First-principles data

wurtzite HgSe (P63mc) by PBE+D3(BJ) → atomic volume 29.6 Å³/atom [experimental value: HgSe (F-43m): volume 27.98 Å³/atom (diffraction)]
ZnSiO3 (C2/m), +3% uniaxial strain along [010] by LDA → atomic volume 9.3 Å³/atom [experimental value: unstrained ZnSiO3 (C2/c): volume 11.05 Å³/atom (diffraction)]
ZrAl₂SrO₆ (R32) by MACE-MPA-0+D3(BJ) (machine-learned potential) → atomic volume 10.3 Å³/atom
CrTi₄N₅ (R3̄m), at a pressure of 3 GPa by GGA-PBE → atomic volume 9.3 Å³/atom
PbScAsBr₂ (P6̄m2) by r²SCAN+rVV10 → atomic volume 38.2 Å³/atom
CsCl-type rubidium fluoride by MACE-MPA-0 (machine-learned potential) → atomic volume 20.6 Å³/atom [experimental value: RbF (Fm-3m): volume 22.43 Å³/atom (diffraction)]
SnGe₅ (C2/m), +0.5% equibiaxial strain in (001) by PET-MAD-S 1.6 (machine-learned potential) → atomic volume 25.1 Å³/atom
Cd₆Se₅Te (R3), +3% axial strain in the [0001] direction by GGA-PBEsol → atomic volume 29.5 Å³/atom